DFT results

r2SCAN meta-GGA run on ZnGa₁₂O₁₉ (R3̄, rhombohedral) finished: shear modulus G = 81 GPa, Young's modulus E = 213 GPa
the Boltzmann equation for a metal (on r2SCAN's electron-phonon coupling, with PBEsol's spin-orbit correction) run on ScHfN2 (R-3m), spin-orbit: if heavy finished: phonon-limited electrical resistivity at 300 K (r2SCAN, including any spin-orbit correction) = 11.17 uOhm cm, lowest principal value of ρ_e-ph at 300 K from r2SCAN with any correction for spin-orbit interaction = 11.06 uOhm cm, resistivity anisotropy ρ_max/ρ_min (r2SCAN, with any spin-orbit correction) = 1.01, electron mean free path at 300 K = 9.7 nm, electron transport relaxation time τ_tr at 300 K (Drude model, r2SCAN, incl. any SOC correction) = 9.6 fs, r2SCAN resistivity of a square wire of width 8 nm at 300 K, including any spin-orbit correction = 25.1 uOhm cm
DD-RSH-CAM with spin-orbit coupling run on CsLiBe₂I₃BrCl₂ (P1, triclinic) finished: computed difference between the lowest direct and fundamental band gaps (E_dir − E_g) in DD-RSH-CAM = 0.06 eV
r2SCAN meta-GGA run on CaNb₃In₂ (P4/mmm, tetragonal) finished: enthalpy of formation = -0.22 eV per atom
r2SCAN meta-GGA run on SrGa₂O₄ (Pmmn, orthorhombic) finished: mass density = 5.45 g cm⁻³, formation energy ΔE_cp relative to the most competing phases = 54 meV atom⁻¹, atomisation energy per atom = 5.06 eV per atom
r2SCAN meta-GGA run on RbIr₂B₂ (I4/mmm, tetragonal) finished: magnetization M = 0.00 Bohr magnetons per atom
r2SCAN meta-GGA run on MgH₂ (Cmce, orthorhombic) finished: cell volume per atom = 12.0 Å3/atom [lab value: MgH2 (P42/mnm): volume 10.27 Å³/atom (diffraction)]
r2SCAN meta-GGA run on KYHf₃CN₄ (R3̄m, rhombohedral) finished: computed band-gap energy = 0.55 eV
strained cells' levels (r2SCAN, without spin-orbit coupling) run on rock-salt SrPo, temperature: 300, bands: hse06, carriers: electrons, doping: 19 finished: conduction-band deformation potential = 3.2 eV
r2SCAN meta-GGA run on Zr₅O₂ (C2/c, monoclinic) finished: enthalpy of formation = -1.72 eV per atom
HSE06 hybrid DFT run on Ag₃HgPO₄ (C2, monoclinic), carriers: holes finished: smallest eigenvalue of the HSE06 hole effective mass tensor = 0.08 mₑ, largest principal hole effective mass (HSE06) = 1.84 mₑ, assured hole density-of-states effective mass (HSE06) = 0.50 mₑ, hole Fermi surface complexity factor (HSE06) = 3.3, assured hole complexity factor calculated with the HSE06 hybrid functional = 3.3, smallest HSE06 direct gap between the top two valence bands near the band edge = 1.61 eV
r2SCAN meta-GGA run on 4H-GaP (P6₃mc, hexagonal), (112̄0) slab finished: ionization potential = 5.64 eV [lab value: GaP (F-43m): ionisation energy 6.05 eV]
an independent-particle absorption spectrum (r2SCAN, shifted to HSE06's gap) run on NaScTi₂O₆ (R3̄, rhombohedral), gap: HSE06, wavelength: 589, thickness: 500 finished: computed absorption onset relative to the band gap = 0.01 eV, n at 589 nm = 1.98, Δn at 589 nm = 0.332
HSE06 hybrid DFT run on Cu₃HgZn₂GaSiTe₈ (P2, monoclinic) finished: magnetization M = 0.00 Bohr magnetons per atom
HSE06 hybrid DFT run on AgGa₃As₂S₂ (P4̄m2, tetragonal) finished: magnetization M = 0.00 Bohr magnetons per atom
r2SCAN+rVV10 run on Au3NbTe3Se (R3m) finished: mass density = 9.02 g cm⁻³, atomisation energy per atom = 3.42 eV per atom, electronic density of states at the Fermi level N(E_F) = 0.433 per eV per atom